Simulation summary

Mg4Zn3O7 in R-3m, R-3m order with 43% unlike pairs / rigid-ion Morse (force field) / V/N 9.3 A^3/atom
AuNb in P4/mmm, -1% (001) biaxial strain / HSE06 / V/N 17.1 A^3/atom
Hf3NiPt2Si3 in Imm2 / r2SCAN / V/N 17.7 A^3/atom
Co3Ni3W2 in R32, +1.5% (0001) biaxial strain / r2SCAN / V/N 11.8 A^3/atom
AsU in P6_3/mmc, initially wurtzite / r2SCAN / V/N 31.9 A^3/atom [measured: AsU (Fm-3m): volume = 23.96 Å³/atom (diffraction)]
Sb4Te3 in R-3m, -1.5% (0001) biaxial strain / optPBE-vdW / V/N 33.5 A^3/atom [measured: unstrained Sb4Te3 (R-3m): volume = 31.50 Å³/atom (293 K, diffraction)]
vacancy-ordered double perovskite Cs2TeCl6 in Fm-3m / r2SCAN / V/N 32.6 A^3/atom [measured: volume = 31.69 Å³/atom (diffraction)]
Au3LaLi2 in P4/mmm / SevenNet-l3i5 (machine-learned potential) / V/N 19.5 A^3/atom
Hf2Pt6C in Fm-3m / PET-OMat-S (machine-learned potential) / V/N 15.7 A^3/atom
AlO4VZn in Imma, spins antiparallel between neighbouring (110) planes / r2SCAN / V/N 10.0 A^3/atom
H2La2STe in P-3m1, uniaxially strained by +3% along [1-100] / HSE06 / V/N 20.5 A^3/atom
AgIn6Sb in P4/mmm / r2SCAN / V/N 25.3 A^3/atom